Calculated properties

r2SCAN gives Sc$_{4}$Os$_{7}$Ge$_{6}$ [Im$\bar{3}$m, No. 229] an average volume per atom of 15.8 Å³ per atom.
r2SCAN gives MgTa$_{2}$O$_{6}$ [P321, No. 150] a shear modulus of 114 GPa and a modulus of elasticity of 290 GPa.
HSE06 gives Al$_{2}$SiSe [I$\bar{4}$2d, No. 122] a magnetic moment per atom of 0.00 μ_B/atom.
r2SCAN predicts that Ba$_{7}$LaMnNb$_{15}$O$_{48}$ [P1, No. 1] has a shear modulus of 54 GPa and a modulus of elasticity of 137 GPa.
r2SCAN gives TiTaB$_{2}$ [Cmcm, No. 63] a formation energy per atom of -0.89 eV/atom.
In experiments on BaSi2 (Pnma), the formation enthalpy is -140 kJ/mol (powder, Knudsen effusion vapour pressures). r2SCAN gives orthorhombic BaSi$_{2}$ a formation energy per atom of -0.45 eV/atom.
r2SCAN+rVV10 gives TlErZnS$_{3}$ [Cmcm, No. 63] an average volume per atom of 23.6 Å³ per atom.
r2SCAN gives Li$_{3}$Sc$_{5}$Co$_{4}$ [P4/mmm, No. 123] a magnetic moment per atom of 0.11 μ_B/atom.
r2SCAN gives L10 NiPt an E$_{form}$ of the lowest-energy stoichiometric antisite pair of 0.58 eV.
r2SCAN+rVV10 predicts that KNO3 [R-3m] has a computed electronic band gap of 3.48 eV.
r2SCAN gives ThSi2-type BaGe$_{2}$ a mean formation energy of a set of vacancies of 1.13 eV.
r2SCAN predicts that Ni3Se4S2 [Pnnm] has an incompressibility of 81 GPa.
r2SCAN predicts that Ca$_{3}$Co$_{2}$PdN$_{2}$ [P$\bar{4}$m2, No. 115] has an average volume per atom of 16.6 Å³ per atom.
r2SCAN gives Na$_{6}$SiO$_{4}$(O$_{2}$)$_{2}$ [P2$_{1}$/m, No. 11] a formation energy per atom of -1.61 eV/atom.
r2SCAN+U predicts that CaFe3Ti4O12 [Im-3] has an average volume per atom of 10.5 Å³ per atom.
r2SCAN+U gives a Pt$_{2}$In$_{2}$O$_{7}$(331) slab [Fd$\bar{3}$m, No. 227] (remark: may be polar) a specific surface energy of 1.98 J/m².